CsClO$_{4}$ (P4/nmm) by r²SCAN → average volume per atom 18.5 A^3/atom [measured: CsClO4 (F-43m): volume 21.01 Å³/atom (diffraction)]
Ba$_{2}$Mn$_{2}$O$_{5}$ (C2) by r²SCAN → average volume per atom 14.3 A^3/atom
Fe$_{4}$Ir (I4/m) by r²SCAN → average volume per atom 12.4 A^3/atom
Zr6MnRu3Al2O2 (R-3m) by GGA-PBEsol → average volume per atom 15.1 A^3/atom
BaSO$_{4}$ (I-4) by r²SCAN → average volume per atom 14.4 A^3/atom [measured: BaSO4 (Pnma): volume 14.44 Å³/atom (293 K, diffraction)]
SiAs2S5 (P21/c) by r²SCAN+rVV10 → average volume per atom 24.2 A^3/atom
TiAsO3 (P21/c) by r²SCAN+U+rVV10 → average volume per atom 13.2 A^3/atom
VO(OH) (Pnma) by r²SCAN+U → average volume per atom 8.8 A^3/atom
MgMn$_{2}$Ga (I4/mmm) by r²SCAN → average volume per atom 15.7 A^3/atom
Rb$_{3}$Au$_{4}$In (R3m) by r²SCAN → average volume per atom 33.4 A^3/atom
HgCd3S4 (Pm-3m) by r²SCAN+rVV10 → average volume per atom 20.2 A^3/atom
Ge$_{5}$Si$_{3}$O$_{16}$ (Cmmm) by HSEsol → average volume per atom 8.5 A^3/atom
MoMnAl$_{2}$Ge$_{2}$ (C2) by r²SCAN → average volume per atom 14.6 A^3/atom
FeTa3N6 (Cm) by r²SCAN → average volume per atom 12.3 A^3/atom
MnV$_{11}$N$_{6}$H$_{2}$ (Cm) by r²SCAN → average volume per atom 9.4 A^3/atom
beta-SrCN2 (R-3m) by r²SCAN → average volume per atom 17.2 A^3/atom [measured: volume 17.12 Å³/atom (293 K, diffraction)]
PtSeO$_{5}$ (P2$_{1}$/c) by r²SCAN+rVV10 → average volume per atom 10.5 A^3/atom
Y2CoTi2N5 (C2/c) by r²SCAN → average volume per atom 11.3 A^3/atom
W$_{2}$NiCu (P-3) by r²SCAN → average volume per atom 13.4 A^3/atom
Bi$_{2}$Co$_{2}$O$_{5}$ (Pccn) by r²SCAN+U+rVV10 → average volume per atom 15.1 A^3/atom
Ru$_{3}$P$_{4}$ (P-1) by r²SCAN+rVV10 → average volume per atom 13.9 A^3/atom
CaSc$_{2}$Ni (Pnma) by r²SCAN → average volume per atom 23.6 A^3/atom
FeNiAs$_{2}$ (P2$_{1}$/m) by r²SCAN → average volume per atom 14.2 A^3/atom
WFeSi$_{2}$ (P2$_{1}$) by r²SCAN → average volume per atom 12.5 A^3/atom